First-principles data

Within r2SCAN, iridium (+1.6% uniaxial strain along [110]) is found to have an electron-phonon resistivity at 300 K of 4.9 micro-ohm cm. Experimentally, unstrained Ir (ccp, Fm-3m) has a resistivity of 4.71 μΩ cm (273 K).

Within PET-OMAD-S (machine-learned potential), AlIn2ScN4 (space group #82) is found to have a single-crystal elastic constant C44 of 75.23 GPa, a ν_VRH of 0.335, a longitudinal wave velocity of the polycrystalline aggregate of 6.408 km s⁻¹, a polycrystalline shear wave velocity of 3.193 km s⁻¹ and a Debye temperature from elastic constants of 445.0 K.

Within HSE12s, NiFe2Mn (space group #139) (+1% biaxial strain in the (001) plane) (remark: doubtful) is found to have a mean biaxial stress (tension positive) of 1.801 GPa.

Within LDA, Mn2Ge (space group P63/mmc) (+1% biaxial strain in the (0001) plane, other dimensions held) is found to have a magnetization M of 1.75 Bohr magnetons per atom.

SnCa3Sr3S8 (space group #166) was studied in r2SCAN, where its theoretical E_gap equals 1.51 eV.

Within PBEsol, SrIrRh (space group Imma) is found to have a density of states within about 0.2 eV of the Fermi energy of 1.020 states/eV per atom, a modulus of rigidity (Hill average) of 54.16 GPa, a VRH-averaged elastic modulus E of 144.5 GPa, a direction-averaged Drude plasma frequency of 3.815 eV, a direction-averaged resistivity scaling figure of merit (ρ0λ) of 12.89 10⁻¹⁶ Ω m² and a ν_VRH of 0.334.

Within LDA, K2Rb2SeS (space group #31) (-1% biaxial strain in the (010) plane) is found to have a theoretical lowest direct bandgap of 1.879 eV.

Bi3O4Cl (space group P4/mmm) was studied in r2SCAN+D4, where its volume per atom equals 17.3 Å³ per atom. Experimentally, Bi3O4Cl (C2/c) has a volume of 18.66 Å³/atom (293 K, diffraction).

BiZr2 (space group #139) was studied in r2SCAN, where its lowest Γ-point phonon frequency excluding acoustic modes (imaginary reported as negative) equals 56.33 cm-1.

Within HLE17, Ge4SSeTe2 (space group R3m) is found to have a harmonic mean of the directional hole effective masses of 0.470 m₀.

PbV5 (space group #65) was studied in LDA (remark: doubtful: it includes the strain energy of another functional's geometry), where its formation energy per atom equals 0.15 eV per atom.

Within HSE06, CaSnO3 (space group Cmcm) (+1% uniaxial strain along [100]) is found to have a theoretical E_gap of 4.22 eV. When unstrained CaSnO3 (orthorhombic perovskite) is measured, the band gap is 4.4 eV.